tetragonal CdN2Ti (I41/amd, #141), cell parameters taken from CdHfN2 by r²SCAN+rVV10 -> calculated smallest valence-to-conduction band gap at the same k-point 0.961 eV
tetragonal CuGa2Mn (P4/mmm, #123) by MACE-MPA-0 (machine-learned potential) -> G_H 34.43 GPa, aggregate Young's modulus Y (VRH) 93.38 GPa, C11 165.8 GPa, C12 53.11 GPa, C13 101.0 GPa, C33 137.3 GPa
MgSc2Fe (P4/mmm) by r2SCAN -> ΔE_f -0.04 eV/atom
tetragonal O5SSn2 (P-421c, #114) by MS-B86bl -> calculated bandgap 3.80 eV
tetragonal PdPt5Ta4 (P4/mmm, #123), +4.5% strain along the [100] axis, no transverse cell relaxation by EAM (force field) -> strain-induced change in total energy 27.57 meV/atom, tension-positive uniaxial stress 10.56 GPa
orthorhombic SnSr3Te4 (Pmm2, #25), uniaxial [001] strain of -1% by HSE06 -> calculated bandgap 1.27 eV
double perovskite Br6Cs2InNa by HSE06 -> calculated bandgap 3.11 eV
tetragonal Mn4Ni5 (I4/mmm, #139), +1.5% isotropic strain within the (001) plane by CHGNet 0.3.0 (machine-learned potential) (remark: not the ground state) -> strain-induced change in total energy 1.398 meV/atom, average in-plane stress (tensile positive) 1.388 GPa
rhombohedral rubidium lead trichloride (RbPbCl3) (R-3, #148), -0.8% isotropic strain within the (11-20) plane by SevenNet-0+D3(BJ) (machine-learned potential) -> average volume per atom 34.5 Å^3/atom
monoclinic C6HfMo2V4Zr (Pm, #6) by r2SCAN -> ΔE_f -0.50 eV/atom
rhombohedral zinc(II) selenide (ZnSe) (R3m, #160) by PBEsol -> average volume per atom 22.4 Å^3/atom; vs measured: ZnSe (F-43m): volume 22.55 Å³/atom (diffraction)
SrTiPb2O6 (P4mm) by HSEsol -> calculated bandgap 1.67 eV